V<sub>5</sub>SiB<sub>2</sub> T2 phase
functional: r²SCAN
density: 5.71 g/cm³
energy above competing phases: -41 meV/atom
cohesive energy: 5.81 eV/atom
states at Fermi level: 0.42 per eV per atom

Ba<sub>2</sub>CuSn<sub>3</sub> (Fmmm, #69)
functional: r²SCAN
bulk modulus: 42 GPa

Y<sub>4</sub>PtTe (Pnma, #62), (101) surface plane
functional: r²SCAN
work function: 3.00 eV

Li2CN2 (I4/mmm)
functional: r²SCAN
highest vibration at Γ, without the longitudinal shift: 2058 cm⁻¹
strongest Raman line between 700 and 1400 cm⁻¹: 1317 cm⁻¹
scattering efficiency of the strongest Raman line between 700 and 1400 cm⁻¹: 126.0 10⁻⁹ per cm and steradian
share of the strongest Raman line between 700 and 1400 cm⁻¹ in the spectrum's area: 58 %
scattering efficiency of all the Raman lines between 700 and 1400 cm⁻¹, longitudinal ones aside: 126.0 10⁻⁹ per cm and steradian
observed: highest zone-centre phonon = 2035 cm⁻¹ (powder, diffuse-reflectance FTIR)